Within r2SCAN+rVV10, Sb2O3 (C2/m) is found to have an atomic volume of 17 Å^3/atom. In the lab, Sb2O3 (Fd-3m) shows a volume of 17.34 Å³/atom (diffraction). Al3Pa (R-3m) was studied in r²SCAN, where its atomic volume equals 19 Å^3/atom. Within PBE, NaBF4 (I-4) is found to have an atomic volume of 22 Å^3/atom. In the lab, NaBF4 (Cmcm) shows a volume of 12.11 Å³/atom (diffraction). Within r²SCAN, CoFe (P4/nmm) is found to have an atomic volume of 11 Å^3/atom. Experimentally, CoFe (Pm-3m) has a volume of 11.66 Å³/atom (diffraction). Within PBE, Ni2Zr3Ta2O13 (Cm) is found to have an atomic volume of 13 Å^3/atom. ZnK4S3 (Cm) was studied in r²SCAN, where its atomic volume equals 31 Å^3/atom. Within r2SCAN+U, UNa2F6 (P4/nmm) is found to have an atomic volume of 14 Å^3/atom. When UNa2F6 (P3) is measured, the volume is 13.01 Å³/atom (diffraction). Within r2SCAN+rVV10, CaCsCl3 (P63/mmc) is found to have an atomic volume of 31 Å^3/atom. NaGeP (P63mc) was studied in rev-vdW-DF2, where its atomic volume equals 22 Å^3/atom. Within PBE, Li5Cu2Al (P4mm) is found to have an atomic volume of 16 Å^3/atom. Within r²SCAN, YIrB (P63/mmc) is found to have an atomic volume of 16 Å^3/atom. Within r2SCAN+rVV10, In5NaSe4S4 (F-43m) is found to have an atomic volume of 25 Å^3/atom.